Calculated properties

r²SCAN+rVV10 predicts that monoclinic chromium(III) bromide has a calculated E_gap of 1.95 eV. Experimentally, CrBr3 (R-3) has an optical gap of 1.48 eV (1.6 K, photoluminescence).
HSE predicts that Y3Sn6N11 in P4bm, tetragonal has a calculated E_gap of 2.01 eV.
HSE gives Co3MnO8 in P63mc, hexagonal a calculated E_gap of 2.17 eV.
HSE predicts that Cs2Ti4O9 (caesium tetratitanate) in C2/m, monoclinic has a calculated E_gap of 4.75 eV.
HSE gives ZrWO4 in I41/amd, tetragonal a calculated E_gap of 2.67 eV.
HSE gives SrBi2Te4 in Pnma a calculated E_gap of 1.33 eV.
GW (G₀W₀@r²SCAN) predicts that orthorhombic BeSiN2 in Pna21 (start: r²SCAN) has a calculated E_gap of 7.42 eV.
HSE gives ScAlO3 in Pm-3m a calculated E_gap of 2.85 eV.
HSE gives Ba7CrNb4V4O24 in C2, monoclinic a calculated E_gap of 2.50 eV.
DD-r²SCANH with spin-orbit coupling predicts that GeMo4S8 in F-43m, cubic has a calculated E_gap of 0.63 eV.
r²SCANh gives Cu9Al27As18Se17S in Pmm2, orthorhombic a calculated E_gap of 2.01 eV.
DD-r²SCANH with spin-orbit coupling gives NaInS2 in R-3m, rhombohedral a calculated E_gap of 3.41 eV. When it is measured, the band gap is 2.3 eV.
r²SCAN+rVV10 gives LiZn2V3O8 in C2/m, monoclinic a calculated E_gap of 0.60 eV.
HSE predicts that DyAsO4 in I41/amd (remark: 4f levels left out) has a calculated E_gap of 6.08 eV.
HSE gives Ag2HgSe2 in P21/c, monoclinic a calculated E_gap of 0.88 eV.
HSE predicts that Hg(NO3)I (mercury(II) iodide nitrate) in Pnma, orthorhombic has a calculated E_gap of 3.69 eV.
HSE predicts that AgCuZrTe3 in C2/m, monoclinic has a calculated E_gap of 0.72 eV.
an optimally tuned hybrid with spin-orbit coupling predicts that Rb2AgNbS4 in Fddd, orthorhombic has a calculated E_gap of 3.95 eV.
HSE gives K2ZrTe3 in P21/m, monoclinic a calculated E_gap of 1.26 eV.
r²SCAN gives Dy4GeSe3 in I4/mmm (remark: 4f levels left out) a calculated E_gap of 0.00 eV.
G0W0 with spin-orbit coupling predicts that perovskite calcium tin oxide has a calculated E_gap of 4.78 eV. As measured, it has an optical gap of 4.44 eV (at an unstated temperature).
G0W0 with spin-orbit coupling predicts that Bi3SbS6 in P21/m has a calculated E_gap of 1.54 eV.
HSE predicts that Pb3P4O13 in P-1, triclinic has a calculated E_gap of 5.41 eV.
HSE gives Ag2HgGeTe4 in I-4 a calculated E_gap of 0.54 eV.